First-principles data

DFT (PBEsol) predicts that the niobium zinc aluminum silicide Nb4Zn3Al6Si3 (space group Pmm2, #25) has a volume per atom of 15.0 Å³/atom. DFT (PBE) predicts that the ilmenite CoTiO3(0001) surface (14.0 Å thin film) has an average nearest-neighbor distance of 1.905 Å, a z_max − z_min of the slab's atomic positions of 12.26 Å and a minimum distance between any two atoms of 1.859 Å. DFT (PBE) predicts that the (100) surface of TiVO4 (space group I-4m2) (7.5 Å film) has a work function Φ of 4.67 eV. DFT (PBE) predicts that wurtzite InSb has an a of 4.680 Å, a lattice constant c of 7.700 Å, a crystallographic density Dx of 5.379 g cm⁻³, an average nearest-neighbor distance of 2.871 Å and a minimum distance between any two atoms of 2.871 Å. As measured, InSb (P63mc) has a = 4.571, c = 7.522 Å (nanostructure, X-ray diffraction). As measured, InSb (cubic -43m, F-43m) has a density of 5770 kg/m³. hybrid DFT (HSE06) predicts that a sheet of WMoS4 (space group C2/m) (2 layers) has a valence band maximum below the vacuum level of 5.78 eV. LAK gives the rock salt LiCl(001) surface (space group Fm-3m, #225) (12.8 Å thin film) (remark: doubtful: it includes the strain energy of another functional's geometry) a surface energy per unit area of 0.22 J m-2. DFT-LDA gives a zinc substitutional on nickel (ZnNi) (site 2 of 2) in cobalt nickel silicide CoNi3Si8 (space group C2/m, #12) (1 in every 9 substituted) an a of 6.585 Å, a lattice parameter b of 3.791 Å, a lattice constant c of 12.60 Å, an average of the 8 shortest interatomic distances from the doping site of 2.432 Å and a relative change in volume per atom of 2.378 %. PET-MAD-S 1.6+D3(BJ) (machine-learned potential) gives zinc blende InP a volume per atom of 25.4 Å³/atom. When it is measured, the volume is 25.27 Å³/atom (diffraction). DFT (PBEsol) predicts that the (100) surface of C54 TiSi2 (space group Fddd) (3.6 Å film) has a density of electronic states g(E) within roughly 0.2 eV on either side of the Fermi level of 0.681 states/eV per atom. DFT (PBEsol) gives the SnGe3Te4(010) surface (space group Cm, #8) (4.2 Å thin film) a surface energy per unit area of 0.28 J m-2. DFT (PBE) gives intermetallic FePd2Pt (space group Fmmm, #69) a crystallographic density Dx of 13.09 g cm⁻³, an average nearest-neighbor distance of 2.714 Å, an a of 5.515 Å, a lattice parameter b of 7.630 Å, a lattice constant c of 11.19 Å and a mean Pd–neighbor distance (12 nearest neighbors) of 2.761 Å. DFT (r2SCAN) gives the (010) face of titanium tantalum silicide TiTaSi4 (space group Amm2, #38) (7.1 Å thin film) a surface energy per unit area of 1.88 J m-2. PET-OMAD-S+D3(BJ) (machine-learned potential) predicts that Cd3ZnTeSe3 (space group Amm2, #38) has an isotropic aggregate VS of 1.655 km/s and a Debye temperature ΘD from the average sound velocity of 184.8 K. DFT (PBE) predicts that the InGaAsP(010) surface (space group Pmc21, #26) (7.2 Å thin film) has a surface energy per unit area of 0.45 J m-2. vdW-DF-cx gives the rutile VO2(100) surface (space group P42/mnm, #136) (9.2 Å thin film) a density of electronic states g(E) within roughly 0.2 eV on either side of the Fermi level of 0.408 states/eV per atom, a spin polarization near EF of 95.58 % and a largest local spin magnetic moment μ_spin of 1.349 μB. hybrid DFT (HSE06) predicts that the alpha-PbO2-type TiO2(010) surface (8.4 Å thin film) has an electron affinity (EA) of 4.01 eV. In the lab, TiO2 (phase not stated) shows an electron affinity of 4.1 eV. MACE-MPA-0 (machine-learned potential) predicts that a neutral interstitial hydrogen atom (H_i) in α-WSi2 (in the tungsten-rich limit, using a cell of 27 atoms) has a formation energy of 1.25 eV. DFT (PBEsol) predicts that the (100) surface of HfZrCu (space group I4mm) (6.3 Å film) has a density of electronic states g(E) within roughly 0.2 eV on either side of the Fermi level of 1.243 states/eV per atom. PET-OMat-S (machine-learned potential) gives Ge3N4 (space group P31c, #159) a volume per atom of 12.8 Å³/atom. PBE+D3(BJ) predicts that Mo2S3Se (space group P-3m1, #164) has a theoretical widest band gap in the vicinity of the Fermi level of 0.380 eV and a theoretical HOMO-LUMO gap of 0.380 eV. As measured, Mo2S3Se (alloy, P63/mmc) has an optical gap of 1.79 eV (1 layer, photoluminescence). DFT (PBE) gives CsCl-type LiAg (space group Pm-3m) a ΔEf of -0.23 eV atom⁻¹. DFT (PBE) gives MoRe3S4Te4 (space group R3m, #160) (remark: doubtful: the average over energy may be far from the value at the Fermi level itself, and can even change the other way) a density of electronic states g(E) within roughly 0.4 eV on either side of the Fermi level of 0.257 states/eV per atom. DFT-LDA gives a neutral indium vacancy (VIn) (site 3 of 4) in In2SeS (space group P3m1, #156) (32-atom supercell, elemental reference states) (remark: doubtful: it includes the strain energy of another functional's geometry) a formation energy of 2.81 eV. DFT (PBEsol) gives an indium substitutional on germanium (InGe) in GeSi2O6 (space group C2, #5) (1 in every 4 substituted) an a of 8.915 Å, a lattice parameter b of 4.918 Å, a lattice constant c of 5.562 Å, an average of the 4 shortest interatomic distances from the doping site of 2.011 Å and a relative change in volume per atom of 3.551 %. DFT (PBE) gives Hf substituting for Ca in CaN2 (space group I4/mmm) (1 in 8) a density of electronic states g(E) within roughly 0.4 eV on either side of the Fermi level of 0.424 states/eV per atom. DFT (PBEsol) predicts that the C49 ZrSi2(001) surface (5.5 Å thin film) has a density of electronic states g(E) within roughly 0.2 eV on either side of the Fermi level of 0.481 states/eV per atom. PET-OMat-S (machine-learned potential) gives the CaC2-II(010) surface (8.2 Å thin film) a surface energy per unit area of 0.86 J m-2. DFT (PBEsol) predicts that the gallium aluminum phosphide GaAlP2 (space group Cm, #8) has a mean P–neighbor distance (4 nearest neighbors) of 2.362 Å. DFT (PBE) gives a neutral Ga vacancy in zinc-blende GaP (space group F-43m) (32-atom cell, Ga-rich) a formation energy of 4.35 eV. DFT (PBEsol) predicts that LaNi2SiGe (space group Fmm2, #42) has an alloy formation enthalpy from the I4/mmm parent compounds LaNi2Ge2 and LaNi2Si2 of -0.268 meV per atom. PBEsol+SOC gives the (10-10) face of rhenium carbide Re2C (space group P63/mmc, #194) (9.9 Å thin film) a work function Φ of 5.14 eV. PET-OMat-S (machine-learned potential) gives a germanium substitutional on bismuth (GeBi) in bismuth aluminum oxide BiAl3O6 (space group R3, #146) (1 in every 4 substituted) a substitutional energy of 0.41 eV.